Calculated properties

orthorhombic neodymium scandium oxide (NdScO₃) (space group #62)
functional: HSEsol
cell length a: 5.748 Å
length of lattice vector b: 7.940 Å
c: 5.528 Å
experiment: a = 5.777, b = 8.005, c = 5.577 Å (diffraction, on the paper's own axes)

monoclinic Cs₃Nb₂AsSe₁₁ (space group #9)
functional: DFT (LDA)
ΔEf: -0.76 eV/atom

Ca12Al14O33 (space group I-4)
functional: r²SCANh
calculated VBM–CBM gap: 2.98 eV
experiment: Ca12Al14O33 (I-43d): band gap = 6.5 eV (undoped insulator, to cage conduction band)

rock-salt RbCl (space group Fm-3m)
functional: vdW-DF2
bulk modulus: 17 GPa
experiment: bulk modulus = 16.3 GPa (295 K, average of room-temperature measurements in Landolt-Börnstein)

C14 zirconium dialuminide (space group #194)
functional: MACE-MPA-0 (a learned potential that was trained on PBE), at its own relaxed structure and not DFT's
ΔEf: -0.54 eV/atom
experiment: formation enthalpy = -168.9 kJ/mol (C14 Laves, MgZn2 type (hP12), 298 K, solution calorimetry in liquid Al)

natalyite (NaVSi₂O₆)
functional: DFT (LDA)
volume: 10.3 Å³ per atom
experiment: volume = 10.70 Å³/atom (diffraction)

chalcopyrite magnesium silicon diphosphide
functional: r²SCANh
ΔEf: -0.54 eV/atom

D019 Sc₃In
functional: r²SCAN+D4
Sc spin moment: 0.46 μB
experiment: ordered moment = 0.051 μB (for Sc, magnetisation)

α-germanium monoselenide (space group #62)
functional: HSEsol
calculated smallest direct band-gap energy Eg,dir: 1.28 eV
experiment: smallest direct gap = 1.15 eV (single crystal, room-temperature absorption)

C15 NbCo₂ (space group #227)
functional: HSE06+D3
ΔEf: -0.01 eV/atom
experiment: formation enthalpy = -13.7 kcal/mol (298 K)

cubic spinel germanium(IV) nitride, at the r2SCAN geometry
functional: evGW0
calculated VBM–CBM gap: 3.70 eV

cubic uranium trisilicide (USi₃) (space group #221)
functional: RPBE
ΔEf: -0.36 eV/atom
experiment: formation enthalpy = -130.6 kJ/mol (298 K)

2-MnP4 (space group P-1)
functional: revPBE+D3
cell length a: 5.028 Å
length of lattice vector b: 5.721 Å
c: 5.770 Å
unit-cell parameter α: 107.48 °
interaxial angle β: 115.96 °
angle between the a and b axes: 93.99 °
experiment: a = 5.861, b = 5.104, c = 5.836 Å (diffraction, on the paper's own axes)

orthorhombic titanium monoboride (TiB) (space group #62)
functional: DFT-r2SCAN
cell length a: 6.102 Å
length of lattice vector b: 3.048 Å
c: 4.557 Å
experiment: a = 6.14, c = 4.57 Å (polycrystal, Debye-Scherrer X-ray powder diffraction, on the paper's own axes)

NdAlGe (space group I41md)
functional: PBE+D3
ΔEf: -0.71 eV/atom

A15 Ti₃Ir
functional: BLYP
net magnetization: 0.00 Bohr magnetons per atom

VOCl (space group Pmmn)
functional: PBE+U
cell length a: 3.344 Å
length of lattice vector b: 3.804 Å
c: 9.040 Å
experiment: a = 3.295 Å (powder X-ray Rietveld refinement, on the paper's own axes)

monoclinic Bi₇O₅F₁₁ (space group #5)
functional: vdW-DF-cx
cell length a: 13.482 Å
length of lattice vector b: 5.531 Å
c: 9.188 Å
interaxial angle β: 95.72 °
experiment: a = 13.524, b = 5.529, c = 9.189 Å (293 K, powder X-ray diffraction, on the paper's own axes)

blue gold (AuIn₂)
functional: DFT-PBE
ΔEf: -0.24 eV/atom
experiment: formation enthalpy = -18 kcal/mol (298.15 K)

rock-salt calcia (space group #225)
functional: SCAN
remark: without LO-TO splitting
highest optical phonon frequency at Γ: 287 cm-1
experiment: highest zone-centre phonon = 311 cm⁻¹

fluorite europium difluoride
functional: PBEsol+U
remark: of the electrons alone, at long wavelengths, on the crystal relaxed again in that, with a U of 8.8 eV on Eu
refractive index: 1.59
n_max − n_min: 0.000
experiment: refractive index = 1.555 (fluorite)

KVO3 (space group Pbcm)
functional: B3LYP
cell length a: 5.387 Å
length of lattice vector b: 10.911 Å
c: 5.722 Å
experiment: a = 5.176, b = 10.794, c = 5.68 Å (diffraction, on the paper's own axes)

zinc-blende boron monoarsenide
functional: DFT-HSE06
cell length a: 4.772 Å
experiment: a = 4.78 Å (powder X-ray diffraction)

BiMg2VO6 (space group Pnma)
functional: DFT-PBE
ε(0): 13.0